## Hf3Al3C5 in P63/mmc
MS2 results
density of states within about 0.4 eV of the Fermi level: 0.080 states/eV per atom

## Mo3ReS6Se2 in P3m1, #156, ε_biax = +4.5% in the (0001) plane
PBE+D3(BJ) results
remark: doubtful
density of states within about 0.4 eV of the Fermi level: 0.291 states/eV per atom

## quadruple perovskite CaCu3Mn4O12 in Im-3, #204
DFT-LDA results
density of states within about 0.4 eV of the Fermi level: 0.305 states/eV per atom
spin polarisation near the Fermi level: 14.63 %
largest spin moment on one atom: 2.179 μB

## Ga3B3N5Sb in P3m1, #156
r2SCAN+rVV10 results
density of states within about 0.4 eV of the Fermi level: 0.082 states/eV per atom

## Co2NiPtGe2Si2 in I4mm, #107
GGA-PBE results
remark: doubtful
density of states within about 0.4 eV of the Fermi level: 0.536 states/eV per atom

## NbW2MoSi8 in Cmmm, #65
GGA-PBE results
remark: doubtful: the average over energy may be far from the value at the Fermi level itself, and can even change the other way
density of states within about 0.4 eV of the Fermi level: 0.234 states/eV per atom

## NbMnB2 in Amm2, #38, FM ordering
GGA-PBEsol results
density of states within about 0.4 eV of the Fermi level: 0.506 states/eV per atom
spin polarisation near the Fermi level: 30.07 %
largest spin moment on one atom: 1.935 μB

## L10 NiPt in P4/mmm, spins ferromagnetic
r2SCAN meta-GGA results
density of states within about 0.4 eV of the Fermi level: 1.028 states/eV per atom
spin polarisation near the Fermi level: -57.17 %
largest spin moment on one atom: 0.877 μB
experiment: Ni0.5Pt0.5 (alloy, Fm-3m): ordered moment = 0.28 μB (for Ni, magnetic diffuse neutron scattering)